DFT results

orthorhombic O$_2$PbTeTi (No. 25) was studied in rev-vdW-DF2, where its mass density equals 6.662 g/cc, its average nearest-neighbor distance equals 2.244 Å, its lattice parameter a equals 3.731 Å, its unit cell dimension b equals 5.044 Å, its length of lattice vector c equals 5.492 Å and its mean bond length between the Te site and its 4 nearest neighbours equals 2.921 Å.
AlGaO3 (R3c) was studied in PBEsol, where its Voigt–Reuss–Hill shear modulus equals 122.9 GPa, its E$_{VRH}$ equals 312.8 GPa, its elastic constant C$_{11}$ equals 425.9 GPa, its elastic constant C$_{12}$ equals 168.2 GPa and its elastic constant C$_{13}$ equals 122.7 GPa.
tetragonal CoCuNi (No. 107) (-0.5% uniaxial strain along [110]) was studied in PBEsol, where its lattice parameter a equals 2.461 Å, its length of lattice vector c equals 10.60 Å, its mass density equals 9.376 g/cc, its average nearest-neighbor distance equals 2.424 Å, its minimum first-shell distance around Cu equals 2.461 Å and its maximum distance from Cu to its first-shell neighbors equals 2.523 Å.
monoclinic Cd$_4$ClIP$_6$ (No. 5) was studied in r2SCAN, where its lattice parameter a equals 8.196 Å, its unit cell dimension b equals 9.231 Å, its length of lattice vector c equals 7.572 Å, its mass density equals 4.696 g/cc, its average nearest-neighbor distance equals 2.432 Å and its angle β between the conventional lattice vectors a and c equals 99.95 °.
Within PET-OMAD-S (machine-learned potential), tetragonal caesium silver bismuth iodide (No. 123) is found to have an enthalpy of formation of -0.95 eV atom⁻¹.
Within PBEsol, Cd2MnZnTe4 (Cm) (+1% uniaxial strain along [100]) is found to have a mean atomic volume of 31.7 Å³ per atom.
Within r2SCAN+rVV10, tetragonal FeNiO$_2$ (No. 123) (-2.25% biaxial strain in the (001) plane, other dimensions held) is found to have a net magnetic moment μ of 1.50 Bohr magnetons per atom.
monoclinic CdMg$_4$O$_6$Zn (No. 10) (at 16 GPa) was studied in LDA, where its mean atomic volume equals 9.1 Å³ per atom.
InLi7O4 (C2/m) was studied in PBE, where its enthalpy of formation equals -1.41 eV atom⁻¹.
Within r2SCAN, Au4SnSb (R3) (at 2 GPa) is found to have a N(E) within ~0.2 eV of E$_F$ of 0.363 states/eV per atom.
Within MACE-MPA-0+D3(BJ) (machine-learned potential), montroydite (HgO) (Pnma) (+0.75% shear strain between [001] and [100]) is found to have a strain energy of 0.025 meV atom⁻¹ and a shear stress of 0.061 GPa.
Within PBE, an atomically thin sheet of MoReS$_4$ (+1.6% uniaxial strain in its plane, at right angles to a shortest lattice vector, other dimensions held) is found to have an electron work function of 4.36 eV.
Within r2SCAN, half-Heusler PtSnTi (+1.5% biaxial strain in the (001) plane) is found to have a mean atomic volume of 20.0 Å³ per atom. Measurements on unstrained PtSnTi (F-43m) find a volume of 19.48 Å³/atom (diffraction).
Pb2SSe (R-3m) was studied in PBE, where its enthalpy of formation equals -0.56 eV atom⁻¹.
trigonal GePtS$_2$Se$_2$ (No. 156) was studied in r2SCAN (remark: doubtful: it includes the strain energy of another functional's geometry), where its enthalpy of formation equals -0.29 eV atom⁻¹.
orthorhombic calcium hafnium oxide (No. 62) (+1.5% biaxial strain in the (100) plane, other dimensions held) was studied in LDA, where its average nearest-neighbor distance equals 2.122 Å, its minimum first-shell distance around Hf equals 2.066 Å and its maximum distance from Hf to its first-shell neighbors equals 2.082 Å.